[r2SCAN meta-GGA] IrHgAg2F8 (P2/m): hole mass (at 3° from [10−1]) = 4.5 m_e, hole mass (at 11° from [101]) = 6.6 m_e, hole mass (along b) = 24 m_e
[r²SCAN+rVV10] CdTe (Pnma): hole mass (along a) = 0.19 m_e, hole mass (along b) = 0.76 m_e, hole mass (along c) = 1.9 m_e [experiment: CdTe (F-43m): hole mass 0.72 mₑ (of the heavy hole); CdTe (zincblende, F-43m): hole mass 0.66 m_e (77 K)]
[r2SCAN meta-GGA] LiKO (Cmce): hole mass (along b) = 2.5 m_e, hole mass (along c) = 2.7 m_e
[r²SCAN+U] Ni2Mn3FeP6O24 (P1): hole mass (at 6° from [1−1−1]) = 1.5 m_e, hole mass (at 5° from [1−11]) = 5.0 m_e, hole mass (at 2° from [11−1]) = 26 m_e
[r²SCAN+rVV10] RuN3H6OCl3 (P2_1/c): hole mass (normal to the ab plane) = 8.4 m_e, hole mass (along b) = 12 m_e, hole mass (along a) = 17 m_e
[r2SCAN meta-GGA] VZrAgO5 (C2/c): hole mass (at 13° from the normal to the ab plane) = 4.5 m_e, hole mass (along b) = 6.8 m_e, hole mass (at 13° from a) = 6.9 m_e
[r2SCAN meta-GGA] Li2FrH3 (Cmcm): hole mass (along c) = 2.4 m_e, hole mass (along a) = 3.0 m_e, hole mass (along b) = 3.5 m_e
[r2SCAN meta-GGA] YbO2H (Pnma): hole mass (along b) = 1.9 m_e, hole mass (along a) = 4.5 m_e, hole mass (along c) = 20 m_e